According to DFT (PBEsol), NaMgHBr2 [Pmmm] has a hole mass (harmonic mean over directions) of 1.167 m_e. According to revPBE+U+D4, Mg3ZnO4 [Pm-3m] (+1.5% shear strain between [001] and [110]) (remark: doubtful) has a hole mass (harmonic mean over directions) of 1.005 m_e. When WS2 (single layer, P63/mmc) is measured, the hole mass is 0.39 m_e (monolayer, film, 300 K, parabolic fit of ARPES bands). At the r2SCAN+D3(BJ) level, 3R-tungsten disulphide (ε_[0001] = -1%, uniaxial) shows a hole mass (harmonic mean over directions) of 0.614 m_e, an energy relative to the unstrained cell of 0.279 meV/atom and a uniaxial stress, positive in tension of -0.517 GPa. According to DFT (PBEsol), TiSn3O8 [Immm] has a hole mass (harmonic mean over directions) of 1.547 m_e. According to DFT (PBEsol), Na3As-type sodium antimonide (+1.5% (0001) biaxial strain) has a hole mass (harmonic mean over directions) of 0.172 m_e, an energy relative to the unstrained cell of 1.316 meV/atom and a mean in-plane stress, positive in tension of 0.823 GPa. At the DFT (PBEsol) level, InScO3 [P63/mmc] (remark: doubtful) shows a hole mass (harmonic mean over directions) of 0.667 m_e. At the DFT (PBE) level, WMoS2Se2 [P-6m2] (+0.5% uniaxial strain along [1-100]) shows a hole mass (harmonic mean over directions) of 0.742 m_e. According to DFT (PBE), scandium indium aluminum oxide (ScIn2AlO6) [Cm] (remark: doubtful) has a hole mass (harmonic mean over directions) of 2.945 m_e. At the r2SCAN meta-GGA level, potassium lanthanum iodide (K3LaI6) [Fm-3m] (in the unit cell of K3LaBr6) (remark: doubtful) shows a hole mass (harmonic mean over directions) of 1.016 m_e. At the r2SCAN meta-GGA level, Al4P3As [Cm] shows a hole mass (harmonic mean over directions) of 0.341 m_e. According to PBEsol+U, CuAlAsCl [R3m] (-1.2% (0001) biaxial strain) has a hole mass (harmonic mean over directions) of 0.296 m_e, an energy relative to the unstrained cell of 2.482 meV/atom and a mean in-plane stress, positive in tension of -1.502 GPa. At the GLLB-SC level, lead zinc telluride (PbZnTe2) [P3m1] shows a hole mass (harmonic mean over directions) of 0.741 m_e. According to r2SCAN meta-GGA, Pb2ZrTiO6 [R3m] (+1% biaxial strain in the (0001) plane, other dimensions held) has a hole mass (harmonic mean over directions) of 0.700 m_e, an energy relative to the unstrained cell of 2.876 meV/atom and a mean in-plane stress, positive in tension of 3.327 GPa. According to DFT (PBEsol), scandium indium gallium oxide (ScInGa2O6) [R3] (remark: doubtful) has a hole mass (harmonic mean over directions) of 1.905 m_e. According to PBEsol+D3(BJ), GeSi2N4 [Cc] (+2% (001) biaxial strain) (remark: doubtful) has a hole mass (harmonic mean over directions) of 1.259 m_e. According to DFT (PBEsol), monoclinic silver(I) carbonate (ε_[010] = -1.6%, uniaxial) (remark: doubtful) has a hole mass (harmonic mean over directions) of 1.064 m_e. At the LDA+U level, magnesium hafnate [Cmce] shows a hole mass (harmonic mean over directions) of 1.415 m_e. At the optB88-vdW level, GaAl2BN4 [Pmm2] shows a hole mass (harmonic mean over directions) of 2.215 m_e. At the DFT (PBE) level, zirconium titanate [P-4m2] (P = 5 GPa) (remark: doubtful) shows a hole mass (harmonic mean over directions) of 1.161 m_e. At the r2SCAN meta-GGA level, thorium titanate [C2/m] (uniaxially strained by +3% along [001], zero transverse strain) shows a hole mass (harmonic mean over directions) of 1.438 m_e, an energy relative to the unstrained cell of 9.495 meV/atom and a uniaxial stress, positive in tension of 7.529 GPa. At the DFT (PBEsol) level, barium indium tantalate [Fm-3m] (remark: doubtful) shows a hole mass (harmonic mean over directions) of 1.333 m_e. According to DFT (PBEsol), hafnium tin titanium oxide (HfSnTi2O8) [P2] (remark: doubtful) has a hole mass (harmonic mean over directions) of 2.628 m_e. At the r2SCAN meta-GGA level, γ-HMnO2 shows a hole mass (harmonic mean over directions) of 2.843 m_e and a largest spin moment on one atom of 3.678 μB. At the DFT-LDA level, YScGaN3 [P3m1] shows a hole mass (harmonic mean over directions) of 0.592 m_e.